DFT-LDA predicts that trigonal Cd₂AsCl in #156 (remark: doubtful: it includes the strain energy of another functional's geometry) has a formation energy of -0.35 eV/atom.
PBE+U gives K2Bi2Mn2O7 in P-3m1 a formation energy of -1.71 eV/atom.
rev-vdW-DF2 predicts that TiTe2 in R3m has a formation energy of -0.61 eV/atom. In experiments on TiTe2 (P-3m1), the formation enthalpy is -50.9 kcal/mol.
PET-OMat-S (machine-learned potential) predicts that rhombohedral RuMn₃S₈ in #148 has a formation energy of -0.52 eV/atom.
DFT-LDA predicts that trigonal NaLiHg₂Te₂ in #164 (remark: doubtful: it includes the strain energy of another functional's geometry) has a formation energy of -0.31 eV/atom.
r2SCAN+D3(BJ) gives hexagonal CdIn₂GeO₆ in #187 (remark: doubtful: it includes the strain energy of another functional's geometry) a formation energy of -1.52 eV/atom.
rev-vdW-DF2 gives rhombohedral tungsten disulfide (WS₂) in #166 a formation energy of -0.68 eV/atom. When WS2 (P63/mmc) is measured, the formation enthalpy is -62 kcal/mol (298 K).
GGA-PBE predicts that rocksalt cadmium oxide has a formation energy of -1.02 eV/atom. In the lab, it shows a formation enthalpy of -256.1 kJ/mol (monteponite, 298 K).
SevenNet-0 (machine-learned potential) gives trigonal ordered Cd₀.₅Zn₀.₅S in #156 (38% unlike-species pairs, P3m1 ordering) a formation energy of -0.70 eV/atom.
PET-OMat-S+D3(BJ) (machine-learned potential) predicts that trigonal In₃Ga₄AlTe₈ in #156 has a formation energy of -0.29 eV/atom.
DFT-LDA predicts that tetragonal TiCo₂Al in #123 (remark: doubtful) has a formation energy of -0.63 eV/atom. Experimentally, TiCo2Al (Fm-3m) has a formation enthalpy of -220 kJ/mol (powder, 298 K, high-temperature direct synthesis calorimetry).
r²SCAN gives orthorhombic Pb₂HfSnO₆ in #25 a formation energy of -2.24 eV/atom.
r2SCAN+SOC gives Y2AlN3 in C2/m (remark: doubtful: it includes the strain energy of another functional's geometry) a formation energy of -1.48 eV/atom.
GGA-PBE gives trigonal Cd₂Zn₆S₅Se₃ in #156 (remark: doubtful: it includes the strain energy of another functional's geometry) a formation energy of -0.73 eV/atom.
SevenNet-l3i5 (machine-learned potential) gives barringerite (diiron phosphide) a formation energy of -0.53 eV/atom. In experiments on it, the formation enthalpy is -39 kcal/mol (298 K).
r2SCAN+rVV10 predicts that orthorhombic Bi₂FeAlO₆ in #25 (remark: not the ground state; doubtful: it includes the strain energy of another functional's geometry) has a formation energy of -1.96 eV/atom.
PBE+U predicts that Rb2Ni2Ta4O13 in C2/m has a formation energy of -2.81 eV/atom.
GGA-PBE predicts that hexagonal KTiAsCl₂ in #187 has a formation energy of -1.22 eV/atom.
GGA-PBE predicts that trigonal Ti₃W₃Al₂C₄ in #156 (remark: doubtful: it includes the strain energy of another functional's geometry) has a formation energy of -0.45 eV/atom.
PET-OMat-S (machine-learned potential) predicts that hexagonal Hf₃Co₃Ge₂Si in #189 has a formation energy of -0.69 eV/atom.
AM05 gives tetragonal RuPdGe in #129 (remark: doubtful: it includes the strain energy of another functional's geometry) a formation energy of -0.10 eV/atom.
GGA-PBEsol predicts that BaPbTi2O6 in Cm (remark: doubtful: it relaxed to a cell whose proportions differ from the given one's by over 8%) has a formation energy of -2.80 eV/atom.
PET-OMat-S (machine-learned potential) predicts that CuMnV2S7 in C2 has a formation energy of -0.47 eV/atom.
GGA-PBE predicts that W3MoO12 in R-3 has a formation energy of -2.08 eV/atom.